First-principles data

formula	space group	case	theory	remark	result	lab value
ordered In0.25Al0.75As0.5Sb0.5	R3m, No. 160	+1.5% biaxial strain in the (0001) plane	GGA-PBEsol	-	calculated bandgap energy 0.4 eV	-
YCuCl4	I-4, No. 82	-	r²SCAN+D3(BJ)+SOC	-	average volume per atom 27 A^3/atom	-
rutile HfO2	-	+2% biaxial strain in the (001) plane	HSE06+BSE	-	binding energy E_b of the lowest-energy direct exciton 0.425 eV; refractive index at λ = 589 nm from the Bethe–Salpeter equation 2.153	unstrained HfO2 (phase not stated): refractive index 1.95 (infrared)
PbMgSeS	P1, No. 1	-	r²SCAN	-	harmonic mean of the directional hole effective masses 0.740 mₑ	-
BaFeO3	Pm-3m	-2.25% biaxial strain in the (001) plane	PET-OMat-S (machine-learned potential)	-	average volume per atom 13 A^3/atom	unstrained BaFeO3 (R3m): volume 13.08 Å³/atom (293 K, diffraction)
NaCsSeF6	P312, No. 149	-	HSE	-	calculated direct gap E_g,dir 5.866 eV	-
ordered YSc0.5In0.5N2	P4/mmm, No. 123	-0.5% biaxial strain in the (001) plane	BEEF-vdW	-	average volume per atom 14 A^3/atom	-
CuAuI2	P-4m2	-	AFQMC	-	energy of cohesion 2.590 eV per atom	-
NiCa2	I4/mcm, No. 140	-	PET-OMat-S (machine-learned potential)	-	formation energy per atom -0.1 eV per atom	-
Au3CaSi	I4mm, No. 107	-	r²SCAN	-	ρ_ph(300 K) in the ab plane 35.49 μΩ·cm; phonon-limited electrical resistivity ρ_c at 300 K 31.00 μΩ·cm; dimensionless electron–phonon coupling λ_el-ph 0.978; average distance an electron travels between collisions at 300 K 4.117 nm	-
W2CSi	Imm2, No. 44	-	GGA-PBEsol	-	lowest Γ-point phonon frequency excluding acoustic modes (imaginary reported as negative) 155.5 cm^-1; dimensionless electron–phonon coupling λ_el-ph 0.390; average distance an electron travels between collisions at 300 K 6.878 nm	-
Mg3Ir2Fe	P4/mmm, No. 123	-	BLYP	not the ground state	average DOS within approximately ±0.2 eV of the Fermi level 0.671 states/eV per atom; spin polarization near E_F -60.20 %; largest atomic spin magnetic moment 2.740 μ_B	-